{"compound": "B2PSb", "space_group": "R3m", "method": "rev-vdW-DF2", "volume [Å^3/atom]": 15.1}
{"compound": "perovskite KMgH₃", "experiment": "volume = 13.04 Å³/atom (diffraction)", "method": "PET-OMAD-S (machine-learned potential)", "volume [Å^3/atom]": 12.6}
{"compound": "PdSb₂", "space_group": "Pa3̄", "experiment": "volume = 22.45 Å³/atom (diffraction)", "method": "DFT-PBEsol", "volume [Å^3/atom]": 22.5}
{"compound": "TaNbC₂", "space_group": "P6̄m2", "method": "PET-MAD-S 1.6 (machine-learned potential)", "volume [Å^3/atom]": 13.1}
{"compound": "orthorhombic SiS₂", "experiment": "volume = 24.65 Å³/atom (diffraction)", "method": "r²SCAN+rVV10", "volume [Å^3/atom]": 24.2}
{"compound": "CuAu-ordered InGaSb2", "space_group": "P-4m2", "method": "PET-OMAD-S (machine-learned potential)", "volume [Å^3/atom]": 31.5}
{"compound": "NbO", "space_group": "Pm3̄m", "system": "6 GPa", "experiment": "NbO (Pm-3m) at ambient pressure: volume = 12.44 Å³/atom (diffraction)", "method": "rev-vdW-DF2", "volume [Å^3/atom]": 12.2}
{"compound": "InAuPdSn", "space_group": "P3m1", "method": "DFT-PBE", "volume [Å^3/atom]": 21.9}
{"compound": "TiZr₂NbN₄", "space_group": "P6̄m2", "method": "DFT-r2SCAN", "volume [Å^3/atom]": 11.0}
{"compound": "antifluorite K₂Te", "experiment": "volume = 46.50 Å³/atom (diffraction)", "method": "DFT (LDA)", "volume [Å^3/atom]": 41.4}
{"compound": "cubic Laves phase SrPd₂", "space_group": "Fd3̄m", "experiment": "volume = 19.77 Å³/atom (diffraction)", "method": "r²SCAN+SOC", "volume [Å^3/atom]": 20.2}
{"compound": "HfZr₂CN₂", "space_group": "I4mm", "method": "MACE-MPA-0 (machine-learned potential)", "volume [Å^3/atom]": 12.2}
{"compound": "pyrite-type RhSe₂", "space_group": "Pa3̄", "experiment": "volume = 17.84 Å³/atom (diffraction)", "method": "DFT-PBE", "volume [Å^3/atom]": 18.9}
{"compound": "ScAlN₂", "space_group": "R3̄m", "system": "biaxial ε∥ = -1.6%, (0001) plane", "method": "AM05", "volume [Å^3/atom]": 9.5}
{"compound": "B1 MgO", "experiment": "volume = 9.28 Å³/atom (77 K, diffraction)", "method": "PBEsol+D3(BJ)", "volume [Å^3/atom]": 9.1}
{"compound": "purple plague (AuAl₂)", "space_group": "Fm3̄m", "system": "biaxial ε∥ = -0.8%, (110) plane", "experiment": "unstrained AuAl2 (Fm-3m): volume = 18.00 Å³/atom (diffraction)", "method": "EAM (force field)", "volume [Å^3/atom]": 20.2}
{"compound": "SiGe", "space_group": "R-3m", "method": "DFT-PBE", "volume [Å^3/atom]": 22.1}
{"compound": "LaIn₂", "space_group": "P6₃/mmc", "method": "PET-MAD-S 1.6 (machine-learned potential)", "remark": "doubtful: it relaxed to a cell whose proportions differ from the given one's by over 8%", "volume [Å^3/atom]": 27.8}
{"compound": "α′-Ag₃In", "system": "7.5 GPa", "experiment": "Ag3In (Pm-3m) at ambient pressure: volume = 17.79 Å³/atom (diffraction)", "method": "r²SCAN+D3(BJ)", "volume [Å^3/atom]": 16.9}
{"compound": "B3 AlP", "system": "biaxial ε∥ = +2.4%, (001) plane", "method": "PBE+D3", "volume [Å^3/atom]": 21.1}
{"compound": "Sr₂ZnN₂", "space_group": "I4/mmm", "experiment": "volume = 19.24 Å³/atom (diffraction)", "method": "PET-OMat-S (machine-learned potential)", "volume [Å^3/atom]": 19.5}
{"compound": "AlB2-type TiB₂", "system": "4.5 GPa", "experiment": "TiB2 (P6/mmm) at ambient pressure: volume = 8.55 Å³/atom (diffraction)", "method": "DFT-r2SCAN", "volume [Å^3/atom]": 8.4}
{"compound": "Nb₂TaRu₃", "space_group": "P4/mmm", "method": "DFT-r2SCAN", "volume [Å^3/atom]": 15.8}
{"compound": "NbSiC₂", "space_group": "P4̄m2", "method": "MACE-MPA-0 (machine-learned potential)", "volume [Å^3/atom]": 12.2}
{"compound": "rhombohedral Al₄C₃", "space_group": "R3̄m", "experiment": "volume = 11.42 Å³/atom (diffraction)", "method": "DFT (LDA)", "volume [Å^3/atom]": 11.1}
{"compound": "K", "space_group": "Im-3m", "system": "-1.6% biaxial strain in the (110) plane", "experiment": "unstrained K (Im-3m): volume = 75.62 Å³/atom (diffraction)", "method": "DFT-r2SCAN", "volume [Å^3/atom]": 75.1}
{"compound": "AlCu", "space_group": "R3̄m", "experiment": "AlCu (C2/m): volume = 14.03 Å³/atom (diffraction)", "method": "DFT-PBEsol", "volume [Å^3/atom]": 13.3}
{"compound": "GaCu2", "space_group": "I4/mmm", "method": "DFT-r2SCAN", "volume [Å^3/atom]": 12.5}
{"compound": "Ti", "space_group": "P6/mmm", "experiment": "Ti (P63/mmc): volume = 17.66 Å³/atom (diffraction)", "method": "GFN1-xTB (tight binding)", "volume [Å^3/atom]": 18.2}
{"compound": "Zr", "space_group": "Fm-3m", "experiment": "Zr (Im-3m): volume = 23.72 Å³/atom (diffraction)", "method": "DFT-r2SCAN", "volume [Å^3/atom]": 23.4}
{"compound": "hcp Li", "space_group": "P6₃/mmc", "experiment": "volume = 21.34 Å³/atom (78 K, diffraction)", "method": "PET-OMAD-S (machine-learned potential)", "volume [Å^3/atom]": 20.3}
{"compound": "BN", "space_group": "F4̄3m", "experiment": "volume = 5.91 Å³/atom (diffraction)", "method": "PBE+D3(BJ)", "volume [Å^3/atom]": 5.9}